Simulation summary

HSE06 gives Sr2GeSe4 (P21/m) a theoretical band gap of 2.25 eV. Measurements on Sr2GeSe4 (Ama2) find a band gap of 2.0 eV (optical).
HSE06 gives SrTcTeO6 (P312, trigonal) a theoretical band gap of 2.95 eV.
HSE06 predicts that BiIn2S4 (Imma) has a theoretical band gap of 0.00 eV.
HSE06 predicts that C12H8CuN6O7 (C2/c, monoclinic) has a theoretical band gap of 3.83 eV.
r2SCAN+rVV10 gives SrHfBi3 (Pbcm) a theoretical band gap of 0.00 eV.
HSE06 gives C15H13KN2OS2 (P-1) a theoretical band gap of 3.01 eV.
HSE06 predicts that CdMn(CO3)2 (R-3, rhombohedral) has a theoretical band gap of 4.50 eV.
HSE06 gives alluaudite-type NaMn3(HPO4)2(PO4) a theoretical band gap of 4.92 eV.
HSE06 predicts that NaEuAs2O7 (C2) has a theoretical band gap of 3.85 eV.
r2SCAN gives Y3Mg2RuIr2Zn (Amm2, orthorhombic) a theoretical band gap of 0.00 eV.
r2SCAN+rVV10 gives CuTcCl6 (C2/m, monoclinic) a theoretical band gap of 0.34 eV.
HSE06 gives KBeP3O9 (P212121) a theoretical band gap of 7.58 eV.
HSE06 predicts that Rh6Zn5Si (Immm, orthorhombic) has a theoretical band gap of 0.00 eV.
r2SCAN gives Ni3CuBe2 (P4/mmm, tetragonal) a theoretical band gap of 0.00 eV.
r2SCAN predicts that Zr3PtN (Cmcm) has a theoretical band gap of 0.00 eV.
r2SCAN+rVV10 gives SrCa2Br6 (C2/m) a theoretical band gap of 4.94 eV.
r2SCAN predicts that Ti3Se (I-4, tetragonal) has a theoretical band gap of 0.00 eV.
HSE06 gives Sr3Co2RhO9 (C2, monoclinic) a theoretical band gap of 0.86 eV.
r2SCAN predicts that Ba12Rh2Au5 (C2/m, monoclinic) has a theoretical band gap of 0.00 eV.
r2SCAN gives MnCo2Al4 (R-3m) a theoretical band gap of 0.00 eV.
HSE06 gives cesium cadmium orthophosphate (P21, monoclinic) a theoretical band gap of 4.71 eV.
r2SCAN predicts that Sc6As2SeS3 (C2/m, monoclinic) has a theoretical band gap of 0.00 eV.
HSE06 predicts that RbLaSeS (R3m) has a theoretical band gap of 3.15 eV.
r2SCAN predicts that KCu2H3 (Cmcm) has a theoretical band gap of 1.87 eV.
r2SCAN gives Hf6CoGa2 (P-62m, hexagonal) a theoretical band gap of 0.00 eV.
HSE06 gives Ba2Cu3O5 (Cmmm) a theoretical band gap of 2.38 eV.
HSE06 gives Sr4MgV3O12 (I4/mmm, tetragonal) a theoretical band gap of 1.87 eV.
r2SCAN predicts that CaAgAuIn (F-43m, cubic) has a theoretical band gap of 0.00 eV.
HSE06 predicts that NaAtO3 (Pnma, orthorhombic) has a theoretical band gap of 4.79 eV.
HSE06 predicts that K2AcReN4 (I-4, tetragonal) has a theoretical band gap of 2.76 eV.
HSE06 gives yttrium thiophosphate (P-1, triclinic) a theoretical band gap of 3.05 eV.
r2SCAN gives CaPtAuGe2 (P4/nmm, tetragonal) a theoretical band gap of 0.00 eV.